Simulation summary

According to r2SCAN meta-GGA, HfNbWC3(11-20) surface (No. 156) (9.5 Å thick) has an electronic DOS in a window of about ±0.2 eV centered on the Fermi energy of 0.335 states/eV per atom.
At the r2SCAN meta-GGA level, Mg5Pt20Zn13Sn2 (P1) (far pair) shows a shortest Sn–Sn distance of 4.583 Å.
At the HSE12s level, a neutral vacancy on the tin sublattice (V_Sn) (site 2 of 2) in a sheet of HfNbSn2S8 (36-atom simulation cell) shows an electronic DOS in a window of about ±0.4 eV centered on the Fermi energy of 0.230 states/eV per atom.
According to EAM (force field), ordered NiZr0.625Ti0.375 (No. 139) has a bulk elastic modulus of 133 GPa.
According to DFT (PBEsol), GdCuO3 (No. 62) has a lattice parameter a of 6.236 Å, a unit-cell parameter b of 6.997 Å, a cell parameter along the c axis of 5.225 Å, a ρ of 7.830 g/cm3, an average nearest-neighbor distance of 1.945 Å and a minimum distance between any two atoms of 1.842 Å.
At the RS-DDH level, Sn substituting for Al in Sr4Al6O12S (I-43m) (1 in 12) shows a calculated widest gap in the density of states around E_F of 2.886 eV, a calculated highest occupied to lowest unoccupied eigenvalue gap of 2.195 eV, a total magnetic moment per cell of 1 μB and a largest single-site spin moment (m_max) of 0.121 μB.
At the HISS level, an indium atom occupying a tungsten lattice site (In_W) in a sheet of WMoS3Se (1-in-6 replacement) (remark: doubtful) shows an ionization potential of 6.39 eV.
At the BLYP level, an indium atom occupying a silicon lattice site (In_Si) in Co2HfSi2 (No. 139) (1-in-10 replacement) (remark: doubtful: it includes the strain energy of another functional's geometry) shows a substitution energy E_sub of 2.86 eV.
At the r2SCAN meta-GGA level, a neutral vacancy on the niobium sublattice (V_Nb) (site 1 of 2) in Ta4Nb2TiC7 (No. 8) (42-atom simulation cell) shows an electronic DOS in a window of about ±0.4 eV centered on the Fermi energy of 0.273 states/eV per atom.
At the N12 level, a neutral palladium-on-antimony antisite defect (Pd_Sb) (site 2 of 2) in Pd12GaSb3 (No. 123) (32-atom simulation cell) shows an electronic DOS in a window of about ±0.4 eV centered on the Fermi energy of 0.592 states/eV per atom.
According to r2SCAN meta-GGA, hexagonal niobium disilicide(0001) surface (8.8 Å thick) has an electronic DOS in a window of about ±0.2 eV centered on the Fermi energy of 0.722 states/eV per atom.
According to r2SCAN meta-GGA, a scandium atom occupying an yttrium lattice site (Sc_Y) (next to 2 B and 4 Se) in Y5BSe4 (No. 87) (1-in-15 replacement) has a lattice parameter a of 9.005 Å, a cell parameter along the c axis of 5.680 Å, an average nearest-neighbor distance at the 6-coordinate dopant site of 2.800 Å and a relative change in volume per atom of -0.997 %.
According to r2SCAN+SOC, InGaAl3Sb5(010) surface (No. 44) (6.6 Å thick) (remark: doubtful: it includes the strain energy of another functional's geometry) has a γ_surf of 0.61 J/m^2.
At the r2SCAN+D3(BJ) level, a neutral vacancy on the zinc sublattice (V_Zn) (site 1 of 4) in Mg3Zn4S2Se5 (No. 160) (42-atom simulation cell) (remark: doubtful: the moment doesn't fit the electron count, so bands are partly filled on this k-mesh) shows a total magnetic moment per cell of 1.75 μB and a largest single-site spin moment (m_max) of 0.303 μB.
According to HSE06 hybrid DFT, a manganese atom occupying a niobium lattice site (Mn_Nb) in TiTa6Nb2 (No. 164) (1-in-8 replacement) has an electronic DOS in a window of about ±0.4 eV centered on the Fermi energy of 1.017 states/eV per atom.
At the PBEsol+DMFT level, L12 FePt3 (Pm-3m) (remark: not the ground state) shows a long-time d-shell moment in the paramagnet (maximum over sites) of 2.894 μB and a largest instantaneous d-shell magnetic moment of 3.039 μB.
According to HSE06+D3, a sheet of RhTeBr (C2/m) (1 layer) has an average nearest-neighbor distance of 2.584 Å, a vertical distance between the top and bottom atoms of 2.934 Å, a lattice parameter a of 3.705 Å and a unit-cell parameter b of 6.720 Å.
At the r2SCAN meta-GGA level, a tin atom occupying an indium lattice site (Sn_In) in Sc2InAlC (No. 123) (1-in-6 replacement) shows a lattice parameter a of 4.605 Å, a cell parameter along the c axis of 4.010 Å, an average nearest-neighbor distance at the 12-coordinate dopant site of 3.122 Å and a relative change in volume per atom of 0.018 %.
According to r2SCAN+rVV10, Ta2Se (No. 129) has a lattice parameter a of 3.368 Å and a cell parameter along the c axis of 9.982 Å. Experimentally, it has a = 3.375, c = 9.832 Å.
According to HSE06+D3, a nanosheet of Ca2PbI6 (No. 162) (2-layer slab) has a calculated bandgap energy of 4.22 eV.
At the DFT (PBEsol) level, CaRuB (No. 129) shows a bulk elastic modulus of 42 GPa.
According to r2SCAN meta-GGA, CuClI (No. 2) has a lattice parameter a of 4.242 Å, a unit-cell parameter b of 6.522 Å, a cell parameter along the c axis of 6.850 Å, a ρ of 4.524 g/cm3, an average nearest-neighbor distance of 2.372 Å and a minimum distance between any two atoms of 2.281 Å.
According to r2SCAN meta-GGA, BeAg2SnSe4(100) surface (No. 82) (5.9 Å thick) has a γ_surf of 0.58 J/m^2.
At the HSE06 hybrid DFT level, K2NaNbSe4(100) surface (No. 121) (8.0 Å thick) (remark: doubtful: the cells may differ in a second way, such as a distortion that only some of them made, so their differences needn't come from the stated change) shows an electron affinity χ of 3.67 eV.